Crystal & Space group & System & Theory & Remark & Result & observed \\
\hline
trigonal In2GaN3 & #156 & - & MACE-MPA-0 (machine-learned potential) & - & atomic volume 14.7 Å3/atom & - \\
monoclinic In5AlAs6 & #8 & uniaxial [100] strain of +3% & revPBE+D3(BJ) & doubtful: the gap is so narrow that the bands may be crossed or inverted & theoretical band-gap energy 0.03 eV & - \\
alpha-CsCl & - & - & DFT (PBEsol) & - & theoretical band-gap energy 5.22 eV & band gap 8.3 eV \\
tetragonal ordered Ge0.8Sn0.2Se & #139 & - & DFT (PBEsol) & - & atomic volume 22.6 Å3/atom & - \\
Hf3SnO8 & Pmm2 & - & DFT (PBEsol) & - & crystal density 9.837 g/cm³; ⟨d_NN⟩ 2.038 Å; lattice constant a 3.537 Å; cell length b 7.162 Å; unit-cell parameter c 5.212 Å; average nearest-neighbor distance at the 4-coordinate Sn site 2.043 Å & - \\
tetragonal VNbO4 & #109 & - & PBE+U & - & max. atomic spin moment m_s 1.823 μB & - \\
Cr3Te4 & C2/m & - & DFT (PBE) & - & lattice constant a 14.11 Å; cell length b 4.000 Å; unit-cell parameter c 6.971 Å; crystal density 6.387 g/cm³; ⟨d_NN⟩ 2.753 Å; conventional unit cell angle β 118.2 degrees & a = 13.985, b = 3.934, c = 6.866 Å (monoclinic NiAs-derived, ordered Cr vacancies, ceramic, 300 K, powder XRD, on the paper's own axes) \\
orthorhombic MoWO5 & #38 & - & DFT (PBE) & - & E_form -1.99 eV atom⁻¹ & - \\
tetragonal ScTaO4 & #115 & P = 2 GPa & PW91 & - & theoretical band-gap energy 2.62 eV & - \\
MnFePd3Co3 & P2/m & - & AM05 & - & density of states N(E) averaged over approximately E_F ± 0.2 eV 0.975 states/eV per atom; spin polarization near the Fermi level -54.26 %; max. atomic spin moment m_s 3.350 μB & - \\
trigonal MgCdNF & #156 & - & hybrid DFT (HSE06) & - & theoretical E_g^dir 0.256 eV & - \\
ferroelectric LiTaO3 & #161 & +1% axial strain along [11-20] at fixed cross-section & CHGNet 0.3.0 (machine-learned potential) & - & strain energy E_s 0.613 meV per atom; σ (uniaxial, tension positive) 1.774 GPa & - \\